Simulation summary

Task: estimate the hybrid DFT (HSE06) result for GeSi₅ [I4̄m2].
Answer: theoretical smallest direct gap 1.160 eV

Q: What does hybrid DFT (HSE06) give for hafnium vanadium oxide (HfV₂O₇) [Pa3̄]?
A: The theoretical smallest direct gap is 4.144 eV.

Q: What does N12-SX give for cesium strontium gallium chloride (CsSrGaCl₆) [P312]?
A: The theoretical smallest direct gap is 5.228 eV.

Q: What does M08-HX give for scandium aluminum nitride (ScAlN₂) [P4/nmm] (pressure: 4.5 GPa)?
A: The theoretical smallest direct gap is 3.942 eV.

Q: What does r2SCAN+D3(BJ) give for tin oxide (Sn₂O₃) [P2₁/c] ((001) plane strained biaxially by -2.25%)?
A: The theoretical smallest direct gap is 1.777 eV.

Task: estimate the HISS+SOC result for TeBr₃ [Cm].
Answer: theoretical smallest direct gap 2.950 eV

Task: estimate the r2SCANh result for monoclinic HfO2 [P21/c].
Answer: theoretical smallest direct gap 5.488 eV
Experimentally, HfO2 (P21/c) has a smallest direct gap of 5.61 eV (monoclinic, powder, 300 K, diffuse reflectance).

Q: What does GLLB-SC give for gallium aluminum nitride (GaAl₂N₃) [Immm] ((010) plane strained biaxially by -0.75%)?
A: The theoretical smallest direct gap is 5.110 eV.
Experiment gives GaAl2N3 (alloy, P63mc) a band gap of 4.87 eV (film, optical transmittance and reflectance).